1. MoZn9 (space group R-3m, no. 166): GGA-PBEsol magnetic moment 0.00 μ_B/atom
2. AgTe (space group Pnma): HSE computed minimum direct band gap 0.87 eV; vs measured: band gap 0.73 eV (orthorhombic)
3. B32 LiZn: linear response in PBEsol electron-phonon coupling parameter λ_el-ph 0.42
4. AsAu3Se3 (space group R3c, no. 161): HSE computed minimum direct band gap 1.87 eV, computed fundamental gap including spin–orbit effects 1.52 eV
5. Br4CdLi2 (space group Pmn21, no. 31): r²SCAN+rVV10 density 3.77 g/cc, energy relative to competing phases 49 meV atom⁻¹, energy of cohesion 2.89 eV per atom
6. Na4O5W (space group P-1, no. 2): r²SCAN magnetic moment 0.00 μ_B/atom
7. CaS3Te (space group P212121, no. 19), temperature: 300: Boltzmann equation in PET-MAD, on a structure that the potential relaxed and DFT didn't proportion of lattice thermal conductivity due to interband phonon tunnelling at room temperature (Boltzmann transport, machine-learned interatomic potential) 20 %, fractional four-phonon scattering rate Γ_4/Γ_tot of heat-carrying phonons at room temperature from the Boltzmann transport equation (BTE) using an ML interatomic potential 6 %, cutoff MFP giving half of the total lattice thermal conductivity at room temperature by the BTE with a machine-learned force field 9.7 nm
8. Sr4Pt4SiP3 (space group R3): r²SCAN volume 22.1 Å^3/atom
9. CLa2Ru (space group R-3m, no. 166): r²SCAN maximum local magnetic moment 0.75 μ_B, saturation magnetic polarisation J_s 0.09 T, magnitude of the spin polarization at the Fermi level 60 %, energy of the lowest non-ferromagnetic order relative to the ferromagnetic state 23 meV per magnetic atom
10. ScAuGe (space group P-6m2): r²SCAN spin polarization of the current (negative for minority spin) 0.0 %, ħω_p (minimum over directions) 1.10 eV, max. eigenvalue of the ω_p tensor 1.61 eV, ρ × λ 116.0 10⁻¹⁶ Ω m², ρ_0λ along the optimal transport axis 109.9 10⁻¹⁶ Ω m², ρ_0λ along the worst transport axis 130.5 10⁻¹⁶ Ω m²
11. CaTa2O6 (space group P-31m), gap: HSE06, wavelength: 589, thickness: 500: r²SCAN with independent particles and HSE06's gap, where absorption reaches 1 per μm (remark: by direct transitions alone, 0.05 eV above the indirect gap) photon energy at which the absorption coefficient reaches 1 μm⁻¹ 5.91 eV
12. FeIr4Os (space group P4/mmm, no. 123): r²SCAN volume 13.8 Å^3/atom
13. H2La3Y (space group P63/mmc, no. 194): a learned potential, on a structure that the potential relaxed and DFT didn't volume of the MLFF-optimized structure without DFT optimization 24.64 Å^3/atom, MLIP formation energy (MLIP-relaxed structure, no DFT relaxation) -0.325 eV per atom, machine-learned force field energy above the hull of competing phases (MLFF-optimised geometry, not optimised by DFT) 65 meV atom⁻¹
14. Cl2KTl (space group Fm-3m, no. 225): HSE computed energy gap 4.72 eV
15. double perovskite AgAsCl6Cs2 (space group Fm-3m, no. 225): r²SCAN magnetic moment 0.00 μ_B/atom
16. RhAsO (space group P213): r²SCAN+rVV10 V_zz(As) 24.59 10²¹ V/m², As quadrupolar asymmetry parameter η_Q 0.00, ν_NQR(⁷⁵As) 92.47 MHz, ⁷⁵As quadrupole coupling constant 184.93 MHz
17. CdO6Si2Sr (space group C2/c, no. 15): r²SCAN m_h* along the heaviest direction 7.03 m_0, splitting between the top two valence bands at the VBM 0.30 eV, minimum energy separation to the next conduction band for states near the CBM 2.59 eV, smallest energy separation to the next band among states near the valence band maximum 0.08 eV, splitting between the spin-up and spin-down conduction band minima 0.00 eV, depth of the highest opposite-spin valence state below the valence band maximum 0.00 eV
18. phase III nitrate of potash: HSE volume 16.1 Å^3/atom; vs measured: volume 15.92 Å³/atom (diffraction)
19. Ga2S3 (gallium sesquisulfide) (space group Cmc21, no. 36): r²SCAN+rVV10 low-frequency dielectric constant 8.9; vs measured: Ga2S3 (γ, F-43m): static permittivity 7.5 (298 K, infrared reflectivity)
20. Cu4Mg3Ta2O10 (space group C2/m): HSE computed energy gap 3.00 eV
21. antifluorite dilithium telluride (space group Fm-3m, no. 225): r²SCAN volume 23.0 Å^3/atom; vs measured: volume 22.93 Å³/atom (diffraction)
22. BaPdSb (space group P-6m2, no. 187): isotropic Eliashberg theory in PBEsol isotropic Eliashberg T_c 0.7 K
23. ε-zirconium(II) hydride (space group I4/mmm, no. 139): r²SCAN density 5.64 g/cc, energy relative to competing phases -58 meV atom⁻¹, energy of cohesion 4.09 eV per atom, density of states at the Fermi level 0.18 per eV per atom; vs measured: density 5.61 g/cm³ (298 K), cohesive energy 4.19 eV per atom
24. MgAg7 (space group P4/mmm): r²SCAN density 9.26 g/cc, energy relative to competing phases 26 meV atom⁻¹, energy of cohesion 2.76 eV per atom, density of states at the Fermi level 0.26 per eV per atom